PBEsol+D3 run on trigonal Ga2Al2NP3 in #156, (11-20) surface, 9.2 Å thick layer finished: calculated energy gap = 1.6 eV
r2SCAN+rVV10 run on tetragonal CaLaCo4P4 (calcium lanthanum cobalt phosphide) in #123, neutral boron interstitial, periodic cell with 40 atoms finished: density of electronic states g(E) within roughly 0.4 eV on either side of the Fermi level = 0.490 states/eV per atom, electron spin polarization in an energy window around EF = 12.35 %, net spin magnetic moment per cell = 11.46 Bohr magnetons, max. atomic spin moment ms = 0.758 Bohr magnetons
optPBE-vdW run on trigonal GaPbIO6 in #149, (11-20) surface, 7.8 Å thick layer finished: IP = 7.3 eV
r2SCAN meta-GGA run on trigonal Ta-V-Au compound Ta3V8Au in #156, neutral vanadium monovacancy (site 3 of 4), 36-site supercell, all Δμ = 0 relative to the elemental phases finished: defect formation enthalpy ΔHf = 2.5 eV
MACE-MPA-0 (machine-learned potential) run on tetragonal SrMg2InGe (strontium magnesium indium germanide) in #107, neutral strontium monovacancy, 25-site supercell, all Δμ = 0 relative to the elemental phases finished: defect formation enthalpy ΔHf = 2.5 eV
r2SCAN meta-GGA run on orthorhombic Ta-Ti-Mo-Al compound TaTiMo2Al12 in #69 finished: density of electronic states g(E) within roughly 0.4 eV on either side of the Fermi level = 0.342 states/eV per atom
r2SCAN meta-GGA run on tetragonal Ba2PdCu3Sb4 (barium palladium copper antimonide) in #115, neutral barium monovacancy, periodic cell with 30 atoms finished: density of electronic states g(E) within roughly 0.4 eV on either side of the Fermi level = 0.428 states/eV per atom
HSE06 hybrid DFT run on monoclinic RbAgInCl6 (rubidium silver indium chloride) in #5, neutral silver self-interstitial, periodic cell with 27 atoms (remark: doubtful: the average over energy may be far from the value at the Fermi level itself, and can even change the other way) finished: density of electronic states g(E) within roughly 0.4 eV on either side of the Fermi level = 0.365 states/eV per atom
DFT (PBEsol) run on Tl2HSBr, (100)-oriented slab, slab thickness of about 12 Å, surface indexed in the ordered cell finished: lattice parameter along the a axis = 4.528 angstrom, unit-cell edge length b = 9.291 angstrom, distance between the outermost atomic planes = 10.66 angstrom
rMS-RPBEl run on PdSe2 in Pa-3 finished: volume per atom = 20 Å³ per atom [measured: PdSe2 (Pbca): volume = 21.20 Å³/atom (diffraction)]
HSE06 hybrid DFT run on orthorhombic K2VCl3F in #71, (010) surface, 4.9 Å thick layer (remark: not the ground state) finished: IP = 4.6 eV
DFT (PBEsol) run on monoclinic SrBiO2Cl in #11, (010) surface, 4.2 Å thick layer finished: surface energy = 0.5 J m-2
HSE06 hybrid DFT run on V2AgO6 in P-1, neutral Ag vacancy, 36-atom cell finished: calculated largest energy gap near the Fermi level = 1.462 eV, calculated highest occupied to lowest unoccupied eigenvalue gap = 0.275 eV, net spin magnetic moment per cell = 1 Bohr magnetons, max. atomic spin moment ms = 0.301 Bohr magnetons
vdW-DF3-opt1 run on tetragonal Hf-Zn-Ga compound Hf4ZnGa in #124, substitutional cadmium impurity at the gallium site, site fraction 1/4 finished: density of electronic states g(E) within roughly 0.4 eV on either side of the Fermi level = 1.037 states/eV per atom
mBEEF run on rhombohedral LaYSeS in #160 finished: density of electronic states g(E) within roughly 0.2 eV on either side of the Fermi level = 0.417 states/eV per atom, average electron speed at the Fermi level = 4.496 10⁵ m/s
DFT (PBEsol) run on orthorhombic Y2CuSe (yttrium copper selenide) in #63, (100) surface, 15.4 Å thick layer finished: density of electronic states g(E) within roughly 0.2 eV on either side of the Fermi level = 0.787 states/eV per atom